Computed values

When tetragonal LaZnSbO (P4/nmm) is calculated with r2SCAN+rVV10 with independent particles and HSE06's gap, where absorption reaches 1 per μm (remark: 1.47 eV above the gap), the E(α = 1 μm⁻¹) is 2.04 eV. We ran phonons alone in r2SCAN, at 300 K on cubic LiPt2Be (Fm-3m) and found that its electron mean free path at 300 K is 38.5 nm. We ran DFT-r2SCAN on LiAl3CO3 (Cmc21) and found that its density ρ is 2.87 g/cc, its energy relative to competing phases is -2 meV atom⁻¹ and its cohesive energy per atom is 5.81 eV atom⁻¹. We ran DFT-r2SCAN on CrB-type SrSi (Cmcm) and found that its α²F-weighted log-average phonon energy from r2SCAN is 19.3 meV and its product λ⟨ω²⟩ of EPC constant and mean square phonon frequency is 102 meV². When tetragonal ThOS (P4/nmm) (temperature: 300, carriers: holes, doping: 19) is calculated with r2SCAN's bands with HSE06's correction to the gap (with spin-orbit coupling), the calculated electronic band gap Eg with SOC included is 1.89 eV. Experiment gives it a band gap of 2.22 eV (single crystal, single-crystal optical absorption). We ran r2SCAN, of the electrons alone, at long wavelengths on tetragonal Cu4HfS4 (I-42m) and found that its optical anisotropy Δn is 0.037 and its refraction index is 2.786. When monoclinic Be(N3)Br (P2/c) is calculated with r2SCAN+rVV10, the net spin moment is 0.00 μB per atom. When rhombohedral Li4BeP2 (R3m) is calculated with DFT-HSE06, the enthalpy of formation is -0.63 eV atom⁻¹. We ran DFT-PBEsol on rhombohedral KLiCo2O4 (R-3m) and found that its net spin moment is 0.00 μB per atom. We ran DFT-r2SCAN on cubic Li2SrPb (Fm-3m) and found that its calculated electronic band gap is 0.00 eV. We ran phonons alone in PBEsol, at 300 K on hexagonal Sc2TlC (P63/mmc) and found that its electron mean free path at 300 K is 13.2 nm. We ran r2SCAN+rVV10 on tetragonal Pr2Rh2Cd (P4/mbm) and found that its Drude plasma energy (maximum over directions) is 3.76 eV and its plasma frequency anisotropy ωp,max/ωp,mid is 1.7. When hexagonal ScTe (P63/mmc) is calculated with phonons alone in PBEsol, at 300 K, the electron mean free path at 300 K is 5.5 nm. When cubic AgBiS2 (Fd-3m) is calculated with r2SCAN+D4, the atomic volume is 22.0 Å³ per atom. Measurements on AgBiS2 (P-3m1) find a volume of 22.79 Å³/atom (diffraction). We ran DFT-r2SCAN on monoclinic BeSnF4 (P21) and found that its calculated electronic band gap is 4.89 eV. We ran DFT-PBEsol on rhombohedral TlSb(BO3)2 (R-3) and found that its enthalpy of formation is -1.85 eV atom⁻¹.